DFT results

| Formula | Space group | Case | Functional | Average volume per atom [Å³ per atom] | experiment |
|---|---|---|---|---|---|
| BaSrMg2 | P4/mmm | - | DFT (r2SCAN) | 39.3 | - |
| Hf2NbTe2 | I4/mmm | - | vdW-DF2 | 27.0 | - |
| CaAu2In | P4/mmm | - | GAM | 23.6 | - |
| MgHg3ZnTe5 | R3m | - | SOGGA11 | 36.6 | - |
| LaYSe2 | P4/mmm | - | DFT (LDA) | 24.7 | - |
| LaPdAl | P-6m2 | - | BEEF-vdW | 24.0 | - |
| rock-salt CaO | Fm-3m | -1% biaxial strain in the (110) plane | DFT (r2SCAN) | 13.7 | unstrained CaO (Fm-3m): volume = 13.92 Å³/atom (300 K, diffraction) |
| half-Heusler HfPdSn | - | (111) biaxial strain, ε = +2.4% | DFT-PBEsol | 21.4 | unstrained HfPdSn (F-43m): volume = 20.83 Å³/atom (diffraction) |
| Ga5N2Sb3 | R3m | - | PET-MAD-S 1.6 (machine-learned potential) | 21.4 | - |
| PdAg2 | P-3m1 | - | DFT-PBEsol | 15.8 | - |
| Pb6CdSe7 | I4/mmm | (110) biaxial strain, ε = +1% | DFT-PBEsol | 28.1 | - |
| ZrSnS4 | P3m1 | superlattice with a 2 + 2 repeat | vdW-DF-C09 | 22.1 | - |
| Be2SnPbP4 | I-4 | - | DFT (r2SCAN) | 20.4 | - |
| PtAu4 | I4/m | - | DFT (r2SCAN) | 17.0 | - |
| Ir8CoRu | P4/m | - | SCAN+rVV10 | 13.2 | - |
| α-CdSO4 | - | external pressure of 4 GPa | DFT (LDA) | 11.1 | CdSO4 (Pmn21) at ambient pressure: volume = 12.12 Å³/atom (diffraction) |